How well do first-principles methods describe Pr3InO (Pm-3m)?

Volume: lab: 24.73 Å³/atom (120 K, diffraction) | calculated: MACE-MPA-0 (machine-learned potential) 25.4 Å³/atom; r²SCAN 25.3 Å³/atom; GGA-PBEsol 22.56 Å³/atom; GGA-PBE 25.58 Å³/atom; r²SCAN+rVV10 24.93 Å³/atom
Lattice constant a: lab: 4.982 Å (120 K, diffraction); 4.96 Å (X-ray powder diffraction) | calculated: GGA-PBEsol 4.831 Å